First-principles data

When orthorhombic ordered VSi0.5Ge0.5 (Pmmm) is calculated with PET-OMAD-S (machine-learned potential) (remark: without LO-TO splitting), the highest zone-center phonon frequency is 391 cm⁻¹.
We ran PBEsol on Ba2HfO4 (I4/mmm) (-1% uniaxial strain along [001]) and found that its lowest optical phonon at the zone centre (negative if imaginary) is 89.50 cm⁻¹.
We ran r²SCAN on MnP-type nickel monosilicide (-1.2% uniaxial strain along [001]) and found that its density of states within about 0.2 eV of the Fermi level is 0.243 states/eV per atom, its energy relative to the unstrained cell is 0.679 meV/atom and its uniaxial stress, positive in tension is -1.788 GPa.
We ran r²SCAN on tetragonal ordered Zr0.5Ti0.5O2 (I-4m2) and found that its computed smallest direct gap is 2.926 eV. As measured, Zr0.5Ti0.5O2 (alloy, Pbcn) has a band gap of 3.65 eV (diffuse reflectance at room temperature).
We ran GW (G0W0@PBE) on trigonal In2AlP2As (P3m1) (+1.5% biaxial strain in the (0001) plane) and found that its computed band gap is 1.14 eV.
When cubic ordered Al0.75Ga0.25N (Pm-3m) (at 4 GPa) is calculated with revPBE (remark: without LO-TO splitting), the highest zone-center phonon frequency is 669 cm⁻¹.
When hexagonal zirconium boride (ZrB2) (P6/mmm) (on the lattice of AlB2) is calculated with PBE, the density of states within about 0.2 eV of the Fermi level is 0.091 states/eV per atom.
We ran PBEsol on BaCaZr2O6 (Fm-3m) and found that its computed band gap is 3.23 eV.